First-principles data

Within DFT (PBEsol), an orthorhombic ZrNb$_2$(010) slab in Fmmm (film thickness 19.7 Å) is found to have a DOS(E$_F$) of 1.554 states/eV per atom.
The point defect $\mathrm{Hf_{i}}^{0}$ in orthorhombic HfSn$_3$O$_8$ in C222 (36-site supercell) was studied in r²SCAN+rVV10, where its calculated largest energy gap near the Fermi level equals 1.437 eV and its calculated E$_{gap}$ (HOMO-LUMO) equals 0.898 eV.
Within DFT (PBEsol), the point defect $\mathrm{Li_{i}}^{0}$ in monoclinic AgP$_2$ in P2$_1$/c (24-site supercell) is found to have a maximum host-atom displacement of 0.540 angstrom.
a hexagonal InN(11-20) slab (film thickness 3.5 Å) was studied in DFT-LDA, where its E$_{vac}$ − E$_{CBM}$ equals 4.7 eV. When InN (P63mc) is measured, the electron affinity is 5.8 eV (approximate value).
Within HSEsol, a (10-10) film of InSb (about 12 Å thick, with Bi for the outermost Sb) is found to have an E$_{vac}$ − E$_{CBM}$ of 3.5 eV.
A neutral As vacancy in Li6SbAs in R-3m (32-atom cell, from the pure elements) was studied in DFT (r2SCAN) (remark: doubtful: it includes the strain energy of another functional's geometry), where its E$_f$ equals 4.2 eV.
monoclinic Cu$_4$BiAs$_2$PS$_4$ in Pm was studied in DFT (r2SCAN), where its average DOS within approximately ±0.4 eV of the Fermi level equals 0.116 states/eV per atom.
Within DFT (PBEsol), tetragonal Li$_3$TlTeSe$_2$ in P4/mmm is found to have a bulk elastic modulus of 36 GPa.
a B19 TiAu(110) slab (film thickness 6.1 Å) was studied in DFT (PBEsol), where its work function Φ equals 4.2 eV.
Bi substituting for Mo in WMoSe4 in P-6m2 (under +2.4% of biaxial strain in the (0001) plane, 1 in 4) was studied in DFT-LDA (remark: doubtful: it includes the strain energy of another functional's geometry), where its ΔE$_{sub}$ equals 4.7 eV.
Within Stillinger-Weber (force field), rhombohedral ordered Hg$_{0.5}$Zn$_{0.5}$S$_{0.5}$Se$_{0.5}$ in R3m is found to have a bulk elastic modulus of 71 GPa.
tetragonal Si$_3$GeSn$_2$ in I-4m2 was studied in DFT (PBEsol), where its E$_f$ equals 0.1 eV per atom.
Within MACE-MPA-0 (machine-learned potential), tetragonal La$_2$NiS$_4$ in I4/mmm is found to have an E$_f$ of -1.5 eV per atom.
ZrTi3VN5 in I4mm was studied in DFT (PBE), where its average DOS within approximately ±0.2 eV of the Fermi level equals 0.519 states/eV per atom, its spin polarisation of the electronic states near the Fermi level equals 12.39 % and its largest atomic spin magnetic moment equals 0.562 Bohr magnetons.
a tetragonal LiTiO$_2$(100) slab in I4$_1$/amd (film thickness 6.1 Å) was studied in DFT (r2SCAN), where its average DOS within approximately ±0.2 eV of the Fermi level equals 0.185 states/eV per atom.
A two-dimensional (2D) nanosheet of 2H-MoTe$_2$ in P6$_3$/mmc (3 monolayers) was studied in r²SCAN+rVV10, where its E$_{vac}$ − E$_{CBM}$ equals 4.0 eV. Experimentally, MoTe2 (P63/mmc) has an electron affinity of 4.14 eV (film, 5.6 nm, UPS valence edge combined with the Tauc gap).
Within DFT (PBEsol), the point defect $\mathrm{V_{Te}}^{0}$ in tetragonal SnTe$_2$ in I4$_1$/amd (24-site supercell) is found to have an average DOS within approximately ±0.4 eV of the Fermi level of 0.569 states/eV per atom.
Within DFT (PBEsol), an ε-FeSi(001) slab (film thickness 6.6 Å) is found to have a mean nearest-neighbor separation of 2.290 angstrom, a film thickness measured between the outermost atomic centers of 5.146 angstrom and a minimum atomic pair distance r$_{min}$ of 2.264 angstrom.
A two-dimensional (2D) nanosheet of monoclinic ordered Hf$_{0.5}$Ti$_{0.5}$S$_2$ in P2/m (2 monolayers) was studied in PBE+D3(BJ), where its E$_{vac}$ − E$_{CBM}$ equals 5.7 eV.
Within DFT (PBE), the point defect $\mathrm{Se_{As}}$ (site 2 of 3) in monoclinic ordered GaP$_{0.4}$As$_{0.6}$ in Cm (1 out of 9) is found to have an a-axis lattice constant of 6.989 angstrom, a cell parameter along the b axis of 4.025 angstrom, a unit-cell parameter c of 16.44 angstrom, an average distance from the impurity site to the 4 nearest atoms of 2.580 angstrom and a relative variation of the volume per atom of 1.649 %.
an orthorhombic ordered CdS$_{0.8}$Se$_{0.2}$(100) slab in Imm2 (film thickness 4.2 Å) was studied in DFT (PBEsol), where its E$_{vac}$ − E$_{CBM}$ equals 3.9 eV.
monoclinic ordered TiSi$_{0.5}$Ge$_{0.5}$ in C2/m was studied in PET-OMat-S (machine-learned potential) (remark: without LO-TO splitting), where its highest phonon wavenumber at q = 0 (without LO–TO splitting) equals 358 1/cm.
Within DFT (PBEsol), a monoclinic Sn$_4$Ge$_3$(001) slab in C2/m (film thickness 6.1 Å) is found to have a mean nearest-neighbor separation of 2.794 angstrom, a film thickness measured between the outermost atomic centers of 3.775 angstrom and a minimum atomic pair distance r$_{min}$ of 2.757 angstrom.
orthorhombic ordered Mg$_{0.25}$Zn$_{0.75}$O in Amm2 was studied in CHGNet 0.3.0 (machine-learned potential), where its average volume per atom equals 13 Å³/atom.